LaNb3O9 (P2_1/m) by r2SCAN => orientationally averaged clamped-ion permittivity 5.53
BaPdTe (I4_1md) by r2SCAN+rVV10 and r2SCAN => orientationally averaged clamped-ion permittivity 10.70
BiInSe2 (R3m) by r2SCAN+rVV10 and r2SCAN => orientationally averaged clamped-ion permittivity 18.96
ZrGeTe4 (Cmc2_1) by r2SCAN+rVV10 and r2SCAN => orientationally averaged clamped-ion permittivity 13.50
Ag2HgGeTe3S (Cm) by r2SCAN+rVV10 and r2SCAN => orientationally averaged clamped-ion permittivity 12.02
SrNbO2N (Ima2) by r2SCAN => orientationally averaged clamped-ion permittivity 5.91
CdZnO2 (P-4m2) by r2SCAN => orientationally averaged clamped-ion permittivity 6.34
BaAg2GeSe4 (I222) by r2SCAN+rVV10 and r2SCAN => orientationally averaged clamped-ion permittivity 7.12
InGaAlSb3 (Imm2) by r2SCAN+rVV10 and r2SCAN => orientationally averaged clamped-ion permittivity 13.20
CaIrO3-type MgGeO3 by r2SCAN => orientationally averaged clamped-ion permittivity 3.60, average static dielectric constant 21.1, average polar optical phonon (POP) energy 76 meV, ⟨ħω_ph⟩ 51 meV [experiment: MgGeO3 (Pbca): static permittivity = 6.8 (polycrystal, microwave dielectric measurement)]
cubic perovskite BaSnO3 by r2SCAN => orientationally averaged clamped-ion permittivity 4.30, average static dielectric constant 18.5, average polar optical phonon (POP) energy 58 meV, ⟨ħω_ph⟩ 36 meV [experiment: electronic permittivity = 3.39 (single crystal, 298 K, melt-grown, ellipsometry), static permittivity = 18 (298 K, at 2.5 MHz)]
SrTiO3 (Imma) by r2SCAN => orientationally averaged clamped-ion permittivity 5.65 [experiment: SrTiO3 (perovskite, Pm-3m): electronic permittivity = 5.2]
Ga2Ge2O7 (C2/m) by r2SCAN => orientationally averaged clamped-ion permittivity 3.57
Tb2SnS5 (Pbam) by r2SCAN => orientationally averaged clamped-ion permittivity 8.90, average static dielectric constant 20.7, average polar optical phonon (POP) energy 33 meV, ⟨ħω_ph⟩ 24 meV
HfTe5 (Cm) by r2SCAN+rVV10 and r2SCAN => orientationally averaged clamped-ion permittivity 22.14
3R-MoSeS by r2SCAN => orientationally averaged clamped-ion permittivity 12.60, average static dielectric constant 12.8, average polar optical phonon (POP) energy 34 meV, ⟨ħω_ph⟩ 31 meV
Cd2OS (I-42d) by r2SCAN => orientationally averaged clamped-ion permittivity 6.09
Ag2In2TeSe3 (C2) by r2SCAN+rVV10 and r2SCAN => orientationally averaged clamped-ion permittivity 8.81
BaAl2Si3O4N4 (Cmc2_1) by r2SCAN => orientationally averaged clamped-ion permittivity 3.22
chalcopyrite AgInS2 by r2SCAN => orientationally averaged clamped-ion permittivity 6.60, average static dielectric constant 9.8, average polar optical phonon (POP) energy 34 meV, ⟨ħω_ph⟩ 21 meV
Ba3Sr4(BO3)3F5 (P6_3mc) by r2SCAN => orientationally averaged clamped-ion permittivity 2.85
alpha-Mg3Bi2 by r2SCAN+rVV10 and r2SCAN => orientationally averaged clamped-ion permittivity 14.89
tetragonal SrSnO3 (I4/mcm) by r2SCAN => orientationally averaged clamped-ion permittivity 3.96
AgInGa4Te8 (C2) by r2SCAN+rVV10 and r2SCAN => orientationally averaged clamped-ion permittivity 9.65
MgTe (F-43m) by r2SCAN => orientationally averaged clamped-ion permittivity 5.00, average static dielectric constant 7.1, average polar optical phonon (POP) energy 37 meV, ⟨ħω_ph⟩ 20 meV [experiment: MgTe (β, wurtzite, P63mc): static permittivity = 6.1]
LaYV2O8 (I-4m2) by r2SCAN => orientationally averaged clamped-ion permittivity 4.00, average static dielectric constant 11.7, average polar optical phonon (POP) energy 61 meV, ⟨ħω_ph⟩ 47 meV
GaTa(PO4)2(SO4) (Cc) by r2SCAN => orientationally averaged clamped-ion permittivity 2.89
MgB7 (Imma) by r2SCAN => orientationally averaged clamped-ion permittivity 8.60, average static dielectric constant 34.3, average polar optical phonon (POP) energy 19 meV, ⟨ħω_ph⟩ 80 meV
BaSe2 (C2/c) by r2SCAN => orientationally averaged clamped-ion permittivity 6.60, average static dielectric constant 10.8, average polar optical phonon (POP) energy 16 meV, ⟨ħω_ph⟩ 13 meV
Bi4GeS7 (Cm) by r2SCAN+rVV10 and r2SCAN => orientationally averaged clamped-ion permittivity 14.14
BeF2 (P6222) by r2SCAN => orientationally averaged clamped-ion permittivity 1.71
AgCuHgSiS4 (I-4) by r2SCAN => orientationally averaged clamped-ion permittivity 8.02